calcium lanthanum oxide CaLaO₂ [I4₁/amd, No. 141] / DFT-r2SCAN / volume 16 Å³/atom
Sr2CaHgHf2ZrTiO12 [P1] / DFT-r2SCAN / shear modulus 86 GPa / Young's modulus 217 GPa
cobalt silicide CoSi₃ [P-3m1, No. 164] / DFT-r2SCAN / volume 14 Å³/atom
calcium chromium oxide Ca₃Cr₂O₈ [C2/c, No. 15] / DFT-HSE06 / energy of formation -2.4 eV/atom
lithium cobalt silicide Li₃Co₄Si₈ [Pm-3m, No. 221] / DFT-PBEsol / density 4.81 g/cm³ / energy above competing phases 73 meV/atom / states at Fermi level 0.13 per eV per atom
molybdenum oxide MoO₃ [Pna2₁, No. 33] / r2SCAN+U / volume 14 Å³/atom; vs experimental value: MoO3 (Pnma): volume 12.68 Å³/atom (diffraction)
ordered GeTe₀.₇₅Se₀.₂₅ [Pm, No. 6] / r2SCAN+rVV10 / energy of formation -0.1 eV/atom
schafarzikite-type MgSb₂O₄ / DFT-r2SCAN / energy of formation -1.9 eV/atom
MgGa2Se2Br2 [R-3m] / r2SCAN+rVV10 / net moment 0.0 μB/atom
lithium zinc germanide LiZn₂Ge [Fm-3m, No. 225] / DFT-r2SCAN / density 5.64 g/cm³ / energy above competing phases 216 meV/atom / cohesive energy 2.09 eV/atom / states at Fermi level 0.37 per eV per atom
hafnium oxide Hf₃O [R-3c, No. 167], (10-11) surface plane / DFT-r2SCAN / surface energy 2.2 J/m2
yttrium actinium oxide YAcO₃ [Pnma, No. 62] / DFT-r2SCAN / static permittivity 31